trigonal PbGe₂C in P3m1, at 0.5 GPa
functional: rev-vdW-DF2
unit-cell edge length a: 3.243 Å
c-axis length: 8.554 Å
ρ: 7.769 g cm⁻³
⟨dNN⟩: 2.244 Å
d_min(C–first shell): 1.958 Å
distance from carbon to the furthest atom in its first coordination sphere: 1.958 Å

trigonal Bi₂SrO₆ in P3̄1m
functional: PBEsol
unit-cell edge length a: 5.568 Å
c-axis length: 5.346 Å
ρ: 6.960 g cm⁻³
⟨dNN⟩: 2.165 Å
experiment: a = 5.541, c = 5.34 Å (diffraction)

monoclinic Si₂GeN₄ in P2₁/m
functional: PBEsol
unit-cell edge length a: 7.742 Å
lattice parameter b: 2.965 Å
c-axis length: 7.774 Å
ρ: 3.958 g cm⁻³
⟨dNN⟩: 1.748 Å
angle between the a and c axes of the conventional cell: 119.6 degrees

cubic ScLiAg₂F₆ in Fm3̄m, at 6 GPa
functional: PBE
unit-cell edge length a: 7.830 Å
ρ: 5.280 g cm⁻³
⟨dNN⟩: 2.100 Å
average distance from the F site to its 2 nearest neighbors: 1.957 Å

NaLiV2Se4 in P2/m
functional: PBEsol
unit-cell edge length a: 6.466 Å
lattice parameter b: 3.602 Å
c-axis length: 6.605 Å
ρ: 4.833 g cm⁻³
⟨dNN⟩: 2.605 Å
angle between the a and c axes of the conventional cell: 90.17 degrees

Sc2TaBiN4 in P-6m2, +1.5% uniaxial strain along [1-100]
functional: PBE
unit-cell edge length a: 3.221 Å
c-axis length: 11.20 Å
ρ: 8.929 g cm⁻³
⟨dNN⟩: 2.262 Å
d_min(Ta–first shell): 2.246 Å
distance from tantalum to the furthest atom in its first coordination sphere: 2.280 Å

trigonal ordered MoS₀.₅SeTe₀.₅ in P3m1
functional: PBE+D3(BJ)
unit-cell edge length a: 3.296 Å
c-axis length: 12.82 Å
ρ: 7.015 g cm⁻³
⟨dNN⟩: 2.522 Å

monoclinic WSnO₅ in Pm
functional: PBE
unit-cell edge length a: 3.826 Å
lattice parameter b: 3.802 Å
c-axis length: 6.835 Å
ρ: 6.453 g cm⁻³
⟨dNN⟩: 1.910 Å
angle between the a and c axes of the conventional cell: 98.04 degrees

TaMoS4 in C2/m, +1.5% uniaxial strain along [010]
functional: PBE+D3(BJ)
unit-cell edge length a: 24.44 Å
lattice parameter b: 3.281 Å
c-axis length: 5.584 Å
ρ: 6.169 g cm⁻³
⟨dNN⟩: 2.423 Å
d_min(S–first shell): 2.412 Å

rhombohedral TaLi₇O₆ in R3, +3% uniaxial strain along [0001]
functional: LDA
unit-cell edge length a: 5.390 Å
c-axis length: 14.83 Å
ρ: 4.347 g cm⁻³
⟨dNN⟩: 1.886 Å
d_min(Li–first shell): 1.827 Å
distance from lithium to the furthest atom in its first coordination sphere: 2.054 Å

spinel CdCr2O4 in Fd-3m
functional: PBE+U
unit-cell edge length a: 8.768 Å
experiment: a = 8.567 Å (spinel)

SnSi5 in P3m1, at 3 GPa
functional: PBEsol
unit-cell edge length a: 3.921 Å
c-axis length: 9.659 Å
ρ: 3.346 g cm⁻³
⟨dNN⟩: 2.360 Å
average distance from the Sn site to its 4 nearest neighbors: 2.502 Å

trigonal HgCd₅S₅Se in P3m1, at 0.5 GPa
functional: r²SCAN
unit-cell edge length a: 4.187 Å
c-axis length: 20.43 Å
ρ: 5.364 g cm⁻³
⟨dNN⟩: 2.551 Å
average distance from the Hg site to its 4 nearest neighbors: 2.587 Å

CuVSiO4 in Cmcm
functional: PBE+U
unit-cell edge length a: 5.529 Å
lattice parameter b: 8.528 Å
c-axis length: 6.288 Å

trigonal ordered Si₂.₅Ge₀.₅C₂ in P3m1
functional: rev-vdW-DF2
unit-cell edge length a: 3.056 Å
c-axis length: 15.56 Å
ρ: 3.447 g cm⁻³
⟨dNN⟩: 1.944 Å

orthorhombic MnTi₂AgF₁₀ in Fddd
functional: PBE+U
unit-cell edge length a: 7.765 Å
lattice parameter b: 13.52 Å
c-axis length: 16.37 Å